formula; space group; case; theory; remark; calculated energy gap [eV]; lab value
Tl12NFBr8; P4/m; +4.5% shear strain between [001] and [100]; HSE06@PBE; -; 1.7; -
KPt2S3; R-3m; -; DFT (PBE); -; 1.2; -
Mo2N; R-3m; under uniaxial strain of +1.5% in the [0001] direction; DFT-LDA; -; 0.0; unstrained Mo2N (phase not stated): band gap = 0 eV (a metal, no gap)
Si2CGe; Cm; uniaxially strained by +2.4% along [100], zero transverse strain; PBE+D3(BJ); -; 0.0; -
Ga3AlP3Sb; Pmm2; -; HSE06+D3(BJ)-ATM; doubtful: the k-points may have missed a band edge, or a crossing of bands; 1.5; -
ZnGaInO4; R3m; under uniaxial strain of -1.5% in the [0001] direction; DFT (PBEsol); -; 1.2; unstrained ZnGaInO4 (R-3m): band gap = 3.27 eV (powder, optical gap)
ZnMnTe2; Pmmm; +0.75% biaxial strain in the (010) plane; DFT-LDA; -; 0.0; unstrained ZnMnTe2 (alloy, F-43m): optical gap = 2.0 eV (UV-vis-NIR absorption edge)
GaInS3; R32; -; HSE06@PBE; -; 1.3; GaInS3 (P61): band gap = 2.73 eV (imaging spectroscopic ellipsometry)
Hf3ZrO8; Pmmm; -; DFT (PBEsol); -; 3.4; -
LaYO3; P3m1; -; r2SCAN meta-GGA; -; 4.5; -
CoGe2; I4/mmm; -; r2SCAN meta-GGA; -; 0.0; CoGe2 (phase not stated): band gap = 0 eV (metallic, no gap)
ScGa2AlN4; P3m1; at 8 GPa; DFT-LDA; -; 2.7; -
CdZnSSe; P3m1; on the lattice of HgZnSSe; HSE06@PBE; -; 2.1; Cd0.5Zn0.5S0.5Se0.5 (wurtzite, P63mc): band gap = 2.43 eV (film, 300 K, optical transmission)
PtTiSe4; P2/m; under 8 GPa pressure; rev-vdW-DF2; -; 0.0; -
HfSi3O8; C2/m; -; GW (G0W0@PBE); -; 5.6; -
Ni5PtFe4; P2/m; -; DFT (PBE); -; 0.0; -
Mg3Al2N4; C2/c; -1.2% uniaxial strain along [100]; r2SCAN0; -; 5.3; -
Hf2GeSiO8; I-4; -; HSE06@PBE; -; 6.5; -
ZnMgO2; R-3m; uniaxially strained by +2.4% along [0001], zero transverse strain; PBE0@PBE; -; 4.6; Mg0.5Zn0.5O (alloy): band gap = 4.5 eV (film)
antifluorite K2Te; -; (110)-plane biaxial strain: +0.5%; PBE0@PBE; -; 3.5; -
TaMoSi2; R-3m; -; DFT (PBEsol); -; 0.0; -
Si3C5; P-43m; -; DFT (PBE); -; 1.6; -
GeSi3O8; C2/m; (010)-plane biaxial strain: -1%; GLLB-SC; -; 6.7; -
Ge5Si; P3m1; +1.5% biaxial strain in the (11-20) plane; GFN1-xTB (tight binding); doubtful: so small a gap may close between the k-points; 0.0; -